First-principles data

compound  symmetry  case  method  remark  result  experimental value
Cu5NiPt2  I4/mmm, tetragonal  -2% biaxial strain in the (100) plane  r²SCAN  -  calculated band gap 0.00 eV  -
tetragonal diplatinum silicide  -  +1% uniaxial strain along [001]  r²SCAN  -  V/N 15.5 Å³ per atom  unstrained Pt2Si (I4/mmm): volume = 15.49 Å³/atom (diffraction)
C3Ta4Zr2  P3m1, trigonal  -  HSE12s+SOC  -  N(E) within ~0.2 eV of EF 0.584 states/eV per atom  -
AlAs3B3P  Pm, monoclinic  -  HSE06  -  calculated band gap 0.42 eV  -
AlGaN3Sc  I4mm, tetragonal  -  PBEsol  doubtful  one-third of the trace of the high-frequency dielectric tensor 9.662; polarization-averaged long-wavelength refractive index 3.108  -
P2ScY2Zr  Immm, orthorhombic  +1.6% biaxial strain in the (001) plane, other dimensions held  PBEsol  -  lowest ω_opt(Γ) (< 0 if imaginary) 118.3 cm⁻¹  -
BaMgAuGa2  Imm2  -  vdW-DF2  -  N(E) within ~0.2 eV of EF 0.549 states/eV per atom  -
magnesium sesquicarbide (Mg2C3)  C2/m, monoclinic  +3.6% uniaxial strain along [001]  HSE06  -  lowest ω_opt(Γ) (< 0 if imaginary) 233.3 cm⁻¹  -
HfMoPtZr  P4mm, tetragonal  -  PBEsol  -  lowest ω_opt(Γ) (< 0 if imaginary) 91.77 cm⁻¹; basal-plane resistivity due to electron-phonon scattering at room temperature 17.85 uOhm cm; c-axis electron-phonon resistivity at room temperature 22.68 uOhm cm; λ 0.391; electron mean free path at room temperature 7.507 nm  -
epsilon-iron  -  +0.75% shear strain between [0001] and [1-100]  r²SCAN  -  mean NN distance 2.373 Å; d_min(Fe–first shell) 2.373 Å; longest Fe bond length in the first coordination shell 2.434 Å  -
Bi2Si2O7  C2/m  -  B3PW91  -  calculated band gap 3.88 eV  -
AgMg2Y  F-43m, cubic  -  r²SCAN  -  λ 0.279; electron mean free path at room temperature 8.700 nm  -
CdO6Pt3  Cmmm, orthorhombic  -  BEEF-vdW  doubtful: it includes the strain energy of another functional's geometry  E_f -0.68 eV/atom  -
In2La3  I4/mmm, tetragonal  -  optB88-vdW  doubtful: it includes the strain energy of another functional's geometry  E_f -0.38 eV/atom  -
AsIn5N2Sb2  R3m, rhombohedral  -  PBEsol  -  V/N 24.7 Å³ per atom  -
NTiW  C2/m, monoclinic  -  HSE06  -  N(E) within ~0.2 eV of EF 0.414 states/eV per atom  -
La2SbTe  P4/mmm, tetragonal  -  WC  -  N(E) within ~0.2 eV of EF 0.435 states/eV per atom; Fermi-surface average of vF 6.201 10⁵ m/s  -
Ir2RhV  P4/mmm, tetragonal  +1% biaxial strain in the (110) plane  PBEsol  -  lowest ω_opt(Γ) (< 0 if imaginary) 106.5 cm⁻¹  -
ordered Sn2Se2.5S0.5  P2/m, monoclinic  -  r2SCAN+D3(BJ)  -  N(E) within ~0.4 eV of EF 0.363 states/eV per atom; highest Gamma-point phonon wavenumber of the calculated cell 219.4 cm⁻¹; E_mix (ref. Sn2Se3 and Sn2S3, both R-3m) 0.215 meV per atom  -
N3Sc4  Pm-3m, cubic  -  HSE06  -  V/N 12.9 Å³ per atom  -
NiPtTiZn  I-4m2, tetragonal  -2.25% uniaxial strain along [100], other dimensions held  HSE06  -  calculated band gap 0.00 eV  -
CaNiRuSi2  I-4m2, tetragonal  on the lattice of CaPdRuSi2  r²SCAN  -  mean NN distance 2.534 Å; mean Ni-site bond distance (CN = 4) 2.372 Å  -
SrZrPb2O7  C2  -  MS2  doubtful: it includes the strain energy of another functional's geometry  E_f -2.02 eV/atom  -
Cd2S2SnTe  P3m1, trigonal  -  PET-MAD-S 1.6 (machine-learned potential)  -  Voigt–Reuss–Hill shear modulus 19.06 GPa; VRH Young's modulus 51.31 GPa; second-order elastic constant C11 82.06 GPa; second-order elastic constant C12 48.13 GPa; second-order elastic constant C13 38.54 GPa; second-order elastic constant C33 85.80 GPa  -
ordered Ti2Ta0.5Nb0.5Mo3  Cm, monoclinic  -  PBEsol  -  V/N 15.8 Å³ per atom  -
FO2SbZn  P21/m, monoclinic  -  rVV10  -  density 5.555 g/cm3; mean NN distance 2.017 Å; cell parameter a 4.966 Å; unit cell dimension b 3.941 Å; length of lattice vector c 7.277 Å; conventional unit cell angle β 91.00 °  -
Al2PSb  R3m  -3% biaxial strain in the (10-10) plane  PBEsol  without LO-TO splitting  highest optical phonon frequency at Γ 437 cm⁻¹  -
NiO6Zn5  C2/m, monoclinic  +1.5% shear strain between [100] and [010]  PBEsol  -  lowest ω_opt(Γ) (< 0 if imaginary) 133.5 cm⁻¹  -
NiAuSn2  P-3m1  -  HSE06  -  N(E) within ~0.2 eV of EF 0.332 states/eV per atom; Fermi-surface average of vF 9.806 10⁵ m/s  -
MoAl4  I4/m  -  HSE06  -  N(E) within ~0.2 eV of EF 0.375 states/eV per atom  -
Al3MoY2  R-3m, rhombohedral  -  PBEsol+DMFT  -  long-time d-shell moment in the paramagnet (maximum over sites) 0.281 Bohr magnetons; maximum instantaneous local moment of a d shell 1.838 Bohr magnetons; effective mass enhancement 1.099  -
Ge2N2O  Cmc21, orthorhombic  +1% uniaxial strain along [010]  r²SCAN  without LO-TO splitting  highest optical phonon frequency at Γ 914 cm⁻¹  -